Computed values

Task: estimate the GGA-PBE result for 8H-SiC in P6_3mc (-0.75% uniaxial strain along [11-20]).
Answer: mean atomic volume 10.4 Å3/atom
When unstrained SiC (8-layer polytype, P63mc) is measured, the volume is 10.34 Å³/atom (diffraction).